{"compound": "chalcopyrite silver gallium sulfide", "lab value": "electronic permittivity 5.7 (optical reflectivity)", "method": "r2SCAN0", "electronic part of the relative permittivity (εel)": 5.34}
{"compound": "ScF₃ (scandium fluoride)", "space_group": "Pm3̄m", "system": "on the r2SCAN structure", "method": "HSE06", "remark": "on the structure from r²SCAN", "electronic part of the relative permittivity (εel)": 2.01}